Simulation summary

| compound | space group | case | functional | remark | highest-frequency Γ mode without LO–TO splitting [cm-1] | measured |
|---|---|---|---|---|---|---|
| GeSb$_2$Se$_2$Te$_2$ | - | two-dimensional crystal, +1.5% uniaxial strain along a shortest lattice vector | DFT (LDA) | without LO-TO splitting | 196 | - |
| anti-CdCl2-type cesium monoxide | - | +2.4% biaxial strain in the (0001) plane | DFT-PBEsol | without LO-TO splitting | 271 | - |
| fluorite zirconium oxide | - | - | DFT-PBE | without LO-TO splitting | 548 | ZrO2 (monoclinic, P21/c): highest zone-centre phonon 757 cm⁻¹ (highest Raman-active mode, Raman spectroscopy) |
| Hf$_3$Si$_3$N$_8$ | Pm, no. 6 | - | PET-OMat-S (machine-learned potential) | without LO-TO splitting | 950 | - |
| Ba$_3$Ti$_2$PbO$_9$ | Amm2, no. 38 | - | SevenNet-l3i5 (machine-learned potential) | without LO-TO splitting | 677 | - |
| Na$_2$TaNbO$_6$ | R$\bar{3}$, no. 148 | - | DFT-PBE | without LO-TO splitting | 901 | - |
| Pb$_2$SSe | R$\bar{3}$m, no. 166 | at 3 GPa | DFT-PBEsol | without LO-TO splitting | 202 | - |
| Ba2SnPbO6 | P4/mmm | - | SevenNet-0 (machine-learned potential) | without LO-TO splitting | 593 | - |
| BaSrMg$_4$P$_4$ | P$\bar{3}$m1, no. 164 | - | DFT-PBE | without LO-TO splitting | 355 | - |
| W$_2$Ta | Fmmm, no. 69 | on the lattice of W2Mo | PET-MAD-S 1.6 (machine-learned potential) | without LO-TO splitting | 181 | - |
| SrBaZr$_2$O$_6$ | Amm2, no. 38 | - | DFT-r2SCAN | without LO-TO splitting | 758 | - |
| Sc$_2$In$_2$AlN$_5$ | Cm, no. 8 | - | PET-OMat-S+D3(BJ) (machine-learned potential) | without LO-TO splitting | 634 | - |
| TaNbP$_2$ | Imm2, no. 44 | - | DFT-PBE | doubtful: the k-mesh, or the interpolation on it, may be too coarse; without LO-TO splitting | 393 | - |
| D022 titanium trialuminide | I4/mmm, no. 139 | - | DFT-PBEsol | without LO-TO splitting | 350 | - |
| La$_2$TiInO$_6$ | P4/mmm, no. 123 | - | MACE-MPA-0 (machine-learned potential) | without LO-TO splitting | 780 | - |
| Mo2S3Te | Imm2 | - | SevenNet-0+D3(BJ) (machine-learned potential) | without LO-TO splitting | 461 | - |
| merenskyite (palladium ditelluride) | - | at 1.5 GPa | MACE-MPA-0 (machine-learned potential) | without LO-TO splitting | 157 | - |
| TaW$_7$ | Cmmm, no. 65 | - | DFT-PBEsol | without LO-TO splitting | 220 | - |
| trigonal elemental selenium | - | -1.2% biaxial strain in the (0001) plane | PBE+D3(BJ) | without LO-TO splitting | 201 | unstrained Se (trigonal, P3121): highest zone-centre phonon 237 cm⁻¹ (A1 mode, Raman scattering) |
| Cd$_3$Tl | R$\bar{3}$m, no. 166 | - | DFT-PBE | without LO-TO splitting | 112 | - |
| Sn3SSeTe | P3m1 | - | DFT-PBEsol | without LO-TO splitting | 191 | - |
| ZrTaNb$_2$N$_4$ | P3m1, no. 156 | - | PET-MAD-S 1.6 (machine-learned potential) | without LO-TO splitting | 705 | - |
| NiCoB$_2$ | Pmn2$_1$, no. 31 | - | PET-OMat-S (machine-learned potential) | without LO-TO splitting | 723 | - |
| 2H-indium(III) arsenide | - | -0.5% biaxial strain in the (11-20) plane | GFN1-xTB (tight binding) | without LO-TO splitting | 235 | InAs (P63mc): highest zone-centre phonon 217.2 cm⁻¹ (nanostructure, 78 K, Raman scattering) |